We ran SCAN on W3Mo2 (space group Fmmm) (-2% biaxial strain in the (001) plane) and found that its calculated band-gap energy is 0.00 eV.
When In$_{5}$Co$_{2}$Zr$_{4}$ (space group P2/m) is calculated with DFT-PBEsol, the length of lattice vector a is 7.434 Å, the b is 3.254 Å, the unit cell dimension c is 8.955 Å, the density ρ is 8.131 g/cm³, the mean NN distance is 2.685 Å and the β (conventional cell) is 94.89 deg.
When Al$_{3}$ScC$_{3}$ (space group P6$_{3}$/mmc) (+1% uniaxial strain along [0001]) is calculated with DFT-r2SCAN, the calculated E$_{g}$ (direct) is 1.700 eV.
We ran PBEsol+D3(BJ) on Zn$_{5}$HgSe$_{6}$ (space group Pm) (+2% biaxial strain in the (001) plane) and found that its calculated band-gap energy is 0.55 eV.
When ordered TiAl$_{0.5}$Ga$_{0.5}$O$_{3}$ (space group R3) (+3% biaxial strain in the (0001) plane) is calculated with PET-OMat-S (machine-learned potential), the E$_{strain}$ is 21.28 meV per atom and the mean in-plane normal stress in the tension-positive convention is 10.61 GPa.
When ZrSeTe (space group P3m1) is calculated with r²SCAN+rVV10, the near-Fermi-level density of states (DOS, window half-width ≈ 0.2 eV) is 0.094 states/eV per atom, the VRH shear modulus G is 20.68 GPa, the Young's modulus (Voigt–Reuss–Hill average) is 50.32 GPa, the single-crystal elastic constant C11 is 91.06 GPa, the single-crystal elastic constant C12 is 19.65 GPa and the single-crystal elastic constant C13 is 9.45 GPa.
When CdZn2Sc2O6 (space group R3m) is calculated with DFT-PBE (remark: doubtful: it includes the strain energy of another functional's geometry), the ΔE$_{f}$ is -2.31 eV per atom.
We ran MACE-MPA-0 (machine-learned potential) on ordered SnSe$_{0.5}$Te$_{0.5}$ (space group P$\bar{6}$m2) and found that its ΔE$_{f}$ is -0.33 eV per atom.
When a free-standing 2D crystal of SbScSeTe$_{2}$ is calculated with DFT-PBEsol (remark: doubtful), the VBM depth below vacuum is 4.31 eV.
When a free-standing 2D crystal of WTeSe is calculated with GLLB-SC, the calculated band-gap energy is 2.00 eV.
When Zn$_{3}$As$_{2}$O$_{8}$ (space group C2/c) is calculated with vdW-DF2, the harmonic mean of the directional hole effective masses is 5.385 m_e.
When ordered Cd$_{0.5}$Zn$_{0.5}$Sc$_{2}$O$_{4}$ (space group F$\bar{4}$3m) is calculated with DFT-PBE, the V/N is 12.8 Å3/atom.
When InSc$_{2}$Y$_{3}$N$_{6}$ (space group Cm) (+2% biaxial strain in the (001) plane, other dimensions held) is calculated with SevenNet-l3i5 (machine-learned potential), the E$_{strain}$ is 12.89 meV per atom and the mean in-plane normal stress in the tension-positive convention is 7.319 GPa.
When Au$_{3}$Mn (space group Cmmm) is calculated with DFT-PBEsol (remark: not the ground state), the calculated band-gap energy is 0.00 eV.
When ordered In$_{0.25}$Ga$_{0.75}$Se$_{0.625}$S$_{0.375}$ (space group P3m1) (-0.75% biaxial strain in the (0001) plane) is calculated with HSE06@PBE, the calculated E$_{g}$ (direct) is 1.602 eV.
We ran rVV10 on GeBi2Te4 (space group R-3m) and found that its length of lattice vector a is 4.434 Å, its unit cell dimension c is 41.84 Å, its density ρ is 7.001 g/cm³, its mean NN distance is 3.092 Å, its shortest Ge–neighbor distance in the first coordination shell is 3.069 Å and its longest Ge bond length in the first coordination shell is 3.069 Å. Measurements on it find a = 4.323 Å (trigonal) and a density of 7.54 g/cm³ (hexagonal, experimental density).
When InN (-1.2% biaxial strain in the (0001) plane) is calculated with DFT-PBE, the calculated band-gap energy is 0.00 eV. Experiment gives unstrained InN (P63mc) a band gap of 0.7 eV (photoluminescence).
We ran DFT-PBEsol on KTiPCl (space group R3m) and found that its average Fermi velocity is 1.003 10⁵ m/s and its maximum spin magnetic moment on a single atom is 0.756 μB.
When cobalt pentlandite (Co$_{9}$S$_{8}$) (+2% biaxial strain in the (001) plane) is calculated with DFT-PBEsol, the near-Fermi-level density of states (DOS, window half-width ≈ 0.4 eV) is 0.437 states/eV per atom, the E$_{strain}$ is 8.667 meV per atom and the mean in-plane normal stress in the tension-positive convention is 5.210 GPa.
We ran WC on CuPt-ordered GaP$_{0.5}$As$_{0.5}$ (remark: doubtful: it includes the strain energy of another functional's geometry) and found that its total-energy difference E − E(ordered P$\bar{4}$m2) is 1.477 meV per atom.
We ran DFT-PBE on MnCrTe$_{2}$ (space group R3m) and found that its ΔE$_{f}$ is 0.05 eV per atom.
When SbOCl$_{3}$ (space group P4$_{2}$/mnm) (at 1.5 GPa) is calculated with PET-MAD-S 1.6+D3(BJ) (machine-learned potential), the V/N is 21.3 Å3/atom.
When ordered In$_{0.4}$Ga$_{0.6}$As (space group R3m) (+2% biaxial strain in the (0001) plane) is calculated with PET-MAD-S 1.6 (machine-learned potential), the E$_{strain}$ is 7.376 meV per atom and the mean in-plane normal stress in the tension-positive convention is 2.347 GPa.
When orthorhombic Al1 O6 Sb2 Ti1 (space group Pmm2, No. 25) is calculated with DFT-PBE, the net magnetic moment μ is 0.06 μ_B/atom.